DFT results

Cs<sub>2</sub>HfCl<sub>6</sub> (caesium hafnium chloride) (Fm-3m, cubic), sulfur incorporated on the chlorine sublattice, 1 out of 24 / HSE06 hybrid DFT (remark: doubtful: the cells may be in different spin or electronic states, so their differences needn't come from the stated change) / calculated largest E<sub>g</sub> near the Fermi energy: 2.688 eV / calculated energy separation between the highest filled and lowest empty states: 1.726 eV [measured: undoped Cs2HfCl6 (Fm-3m): optical gap = 5.6 eV (powder, photoluminescence excitation maximum of the intrinsic 375 nm emission)]
Al<sub>3</sub>As<sub>2</sub>Sb (Cm, monoclinic) / DFT-LDA / calculated largest E<sub>g</sub> near the Fermi energy: 1.028 eV / calculated energy separation between the highest filled and lowest empty states: 1.028 eV
CaBa<sub>3</sub>H<sub>8</sub> (Pm-3m, cubic) / r2SCAN meta-GGA / calculated largest E<sub>g</sub> near the Fermi energy: 0.738 eV / calculated energy separation between the highest filled and lowest empty states: 0.738 eV
Y<sub>2</sub>GaN<sub>3</sub> (P3m1, trigonal), carbon incorporated on the nitrogen sublattice (next to 4 Y), 1 out of 12 / DFT (PBE) / calculated largest E<sub>g</sub> near the Fermi energy: 0.581 eV / calculated energy separation between the highest filled and lowest empty states: 0.000 eV
Mo<sub>2</sub>S<sub>3</sub>Se (Pmn2<sub>1</sub>, orthorhombic) / mBJ / calculated largest E<sub>g</sub> near the Fermi energy: 0.875 eV / calculated energy separation between the highest filled and lowest empty states: 0.875 eV [measured: Mo2S3Se (alloy, P63/mmc): optical gap = 1.79 eV (1 layer, photoluminescence)]
Cd<sub>5</sub>S<sub>2</sub>SeTe<sub>2</sub> (Cm, monoclinic), neutral interstitial sulfur, supercell size: 30 atoms / r2SCAN meta-GGA / calculated largest E<sub>g</sub> near the Fermi energy: 0.625 eV / calculated energy separation between the highest filled and lowest empty states: 0.625 eV
Zn<sub>2</sub>MgO<sub>3</sub> (P3m1, trigonal) / mBJ / calculated largest E<sub>g</sub> near the Fermi energy: 2.993 eV / calculated energy separation between the highest filled and lowest empty states: 2.993 eV [measured: Zn2MgO3 (alloy, P63mc): band gap = 3.99 eV (film, optical transmission)]
AlInO<sub>3</sub> (R3c, rhombohedral), neutral indium on the aluminum site, supercell size: 40 atoms / HSE06@PBE / calculated largest E<sub>g</sub> near the Fermi energy: 4.053 eV / calculated energy separation between the highest filled and lowest empty states: 4.053 eV
Zr<sub>4</sub>HfO<sub>10</sub> (I4/m, tetragonal), niobium incorporated on the hafnium sublattice, 1 out of 4 / DFT (PBE) / calculated largest E<sub>g</sub> near the Fermi energy: 2.525 eV / calculated energy separation between the highest filled and lowest empty states: 0.000 eV
Ga2AsP (P3m1) / revPBE / calculated largest E<sub>g</sub> near the Fermi energy: 1.079 eV / calculated energy separation between the highest filled and lowest empty states: 1.079 eV [measured: GaP0.5As0.5 (alloy, F-43m): band gap = 2.05 eV]
CsKBr2 (R-3m) / DFT (PBE) / calculated largest E<sub>g</sub> near the Fermi energy: 4.217 eV / calculated energy separation between the highest filled and lowest empty states: 4.217 eV
In<sub>2</sub>Ge<sub>2</sub>O<sub>7</sub> (indium digermanate) (Fd-3m, cubic), tin incorporated on the indium sublattice, 1 out of 8 / DFT (PBE) / calculated largest E<sub>g</sub> near the Fermi energy: 1.006 eV / calculated energy separation between the highest filled and lowest empty states: 0.000 eV [measured: undoped In2Ge2O7 (C2/m): band gap = 4.43 eV]
AlGa<sub>2</sub>P<sub>3</sub> (I-4m2, tetragonal) / PBE0@PBE / calculated largest E<sub>g</sub> near the Fermi energy: 2.897 eV / calculated energy separation between the highest filled and lowest empty states: 2.897 eV
CdZn4S4Se (Cm) / HSE06@PBE / calculated largest E<sub>g</sub> near the Fermi energy: 1.565 eV / calculated energy separation between the highest filled and lowest empty states: 1.565 eV
ferroelectric lithium metatantalate, neutral oxygen vacancy, supercell size: 40 atoms / HSE06@PBE / calculated largest E<sub>g</sub> near the Fermi energy: 3.946 eV / calculated energy separation between the highest filled and lowest empty states: 1.279 eV [measured: undoped LiTaO3 (R3c): band gap = 4.7 eV]
MnN<sub>2</sub>O<sub>6</sub> (Pa-3, cubic), silver incorporated on the manganese sublattice, 1 out of 4 / DFT (PBE) / calculated largest E<sub>g</sub> near the Fermi energy: 1.188 eV / calculated energy separation between the highest filled and lowest empty states: 0.000 eV
ScHO<sub>2</sub> (Cmc2<sub>1</sub>, orthorhombic) / B3LYP / calculated largest E<sub>g</sub> near the Fermi energy: 6.524 eV / calculated energy separation between the highest filled and lowest empty states: 6.524 eV
GaAl2PAs2 (Cm) / r2SCAN+D3(BJ)-ATM / calculated largest E<sub>g</sub> near the Fermi energy: 1.746 eV / calculated energy separation between the highest filled and lowest empty states: 1.746 eV
AlGaIn6N8 (No. 156) / HSE06+D3(BJ) / calculated largest E<sub>g</sub> near the Fermi energy: 1.570 eV / calculated energy separation between the highest filled and lowest empty states: 1.570 eV
2H-carborundum, neutral carbon on the silicon site, supercell size: 36 atoms / HSE06@PBE / calculated largest E<sub>g</sub> near the Fermi energy: 3.193 eV / calculated energy separation between the highest filled and lowest empty states: 3.193 eV [measured: undoped SiC (2H, P63mc): band gap = 3.2 eV]
Sn2GeSiO8 (Cmm2), neutral O vacancy (site 1 of 4), 24-atom cell / HSE06@PBE / calculated largest E<sub>g</sub> near the Fermi energy: 3.338 eV / calculated energy separation between the highest filled and lowest empty states: 3.338 eV
BiGa<sub>2</sub>Se<sub>4</sub> (P4/nnc, tetragonal) / rSCAN / calculated largest E<sub>g</sub> near the Fermi energy: 2.354 eV / calculated energy separation between the highest filled and lowest empty states: 2.354 eV
TaCuO<sub>3</sub> (Cmcm, orthorhombic), neutral oxygen vacancy (3-fold site), supercell size: 30 atoms / DFT (PBE) / calculated largest E<sub>g</sub> near the Fermi energy: 1.621 eV / calculated energy separation between the highest filled and lowest empty states: 1.621 eV [measured: undoped TaCuO3 (R-3c): band gap = 2.23 eV (powder, diffuse reflectance)]
La<sub>2</sub>Na<sub>2</sub>Si<sub>3</sub>O<sub>10</sub> (I4/mmm, tetragonal), fluorine incorporated on the oxygen sublattice (site 2 of 4), 10% F substitution / r2SCAN+D3(BJ) / calculated largest E<sub>g</sub> near the Fermi energy: 2.624 eV / calculated energy separation between the highest filled and lowest empty states: 0.000 eV